With PET-OMAD-S+D3(BJ) (machine-learned potential), we obtain for BF2 (space group P21/c, no. 14) (at 2 GPa) (remark: doubtful: it relaxed to a cell whose proportions differ from the given one's by over 8%) a lowest optical phonon at the zone centre (negative if imaginary) of 60.38 cm⁻¹.
With DFT-HSE06, we obtain for B2NP (space group R3m, no. 160) an energy of formation of -0.4 eV per atom.
Calculations on Ca4Pt (space group Pm-3m, no. 221) (on the lattice of Ca4Ni) with SCAN+rVV10 yield a theoretical band gap of 0.0 eV.
Measurements on unstrained Ge (Fd-3m) find a volume of 22.64 Å³/atom (298 K, diffraction). Calculations on 4H-Ge (space group P63/mmc) (+3.6% biaxial strain in the (11-20) plane) with DFT (LDA) yield a volume of 23 Å³ per atom.
Calculations on B4P2AsSb (space group P-4m2, no. 115) with DFT-PBEsol yield an energy of formation of 0.0 eV per atom.
With r²SCAN+SOC, we obtain for Sr2PtAl (space group R3m, no. 160) (remark: doubtful: it includes the strain energy of another functional's geometry) an energy of formation of -0.7 eV per atom.
Calculations on SrCaPt2Ga (space group Imm2) (-0.5% biaxial strain in the (010) plane) with DFT-PBEsol yield a volume of 22 Å³ per atom.
Calculations on SrPb3Se4 (space group Cmmm, no. 65) (on the lattice of SrPb3S4) with RS-DDH yield a theoretical band gap of 0.7 eV.